Q: What does rev-vdW-DF2 give for AcSbTe (space group Cmce)?
A: The volume is 34 Å³/atom.

Task: estimate the r2SCAN result for Al$_2$Mo$_3$Si$_4$ (space group C222).
Answer: magnetization M 0.0 Bohr magnetons per atom

Q: What does r2SCAN give for BiBaS$_2$I (space group P2$_1$2$_1$2$_1$)?
A: The magnetization M is 0.0 Bohr magnetons per atom.

Task: estimate the PBEsol result for NaLiY2O4 (space group C2).
Answer: formation energy per atom -2.9 eV per atom

Task: estimate the a learned potential, at 300 K with vibrations, on a structure that the potential relaxed and DFT didn't result for Ca5Rh6Sb6 (space group Im-3m).
Answer: volume at 300 K from a machine-learned potential including vibrational effects 21.36 Å³/atom

Q: What does PBEsol give for TcZr$_6$Te$_2$ (space group P-62m)?
A: The ξ$_0$ (clean limit) is 34 nm, the electron–phonon coupling constant times mean square phonon energy is 199 meV², the relative spread of the superconducting gap Δ$_k$ across the Fermi surface is 35 %, the intrinsic London penetration depth is 81 nm, the logarithmic average phonon frequency ω$_{log}$ is 13.3 meV and the pair-breaking current density in the absence of defects is 46 MA/cm².

Task: estimate the time-dependent LDA result for Li4P2S6 (space group P-31m).
Answer: main peak position of the TDDFT energy-loss function 19.1 eV

Q: What does phonons alone in PBEsol, at 300 K give for AlBe$_2$Th$_2$Si (space group Imm2)?
A: The electron mean free path at 300 K is 4.5 nm.

Task: estimate the r2SCAN result for RaW3P3 (space group P63/m).
Answer: D$_{calc}$ 9.17 g/cc, ΔE vs. competing phases 98 meV atom⁻¹, cohesion energy 5.52 eV per atom and N(E$_F$) 0.70 per eV per atom

Task: estimate the r2SCAN+rVV10 result for AcTlTe$_2$ (space group R3m).
Answer: D$_{calc}$ 7.07 g/cc, ΔE vs. competing phases 58 meV atom⁻¹ and cohesion energy 4.09 eV per atom

Q: What does r2SCAN+rVV10 give for InTlCl$_2$ (space group Pmmn)?
A: The maximum eigenvalue of the hole effective-mass tensor is 2.32 m₀, the energy separation between the highest and second-highest valence bands at the VBM k-point is 0.07 eV, the minimum energy separation to the next conduction band for states near the CBM is 0.08 eV, the smallest energy separation to the next band among states near the valence band maximum is 0.00 eV and the mean in-plane effective mass of holes m$_h$* is 0.34 m₀.

Task: estimate the HSE06 result for Zn$_2$SrN$_2$ (space group P-3m1).
Answer: theoretical bandgap 1.6 eV
Experiment gives it a band gap of 1.6 eV (powder).

Q: What does optB86b-vdW give for tin diiodide (space group Pmmn)?
A: The D$_{calc}$ is 5.01 g/cc and the ΔE vs. competing phases is 34 meV atom⁻¹.
In experiments on SnI2 (C2/m), the density is 5.28 g/cm³ (298 K).

Task: estimate the r2SCAN result for Ba4PtGa2 (space group P-3m1).
Answer: volume 42 Å³/atom

Task: estimate the HSE06+D3 result for Li2Ba2SiH2 (space group P-3m1).
Answer: magnetization M 0.0 Bohr magnetons per atom

Q: What does r2SCAN+rVV10 give for Tl$_3$Hg$_4$Pd$_2$Pr (space group I4/mmm)?
A: The formation energy per atom is -0.3 eV per atom.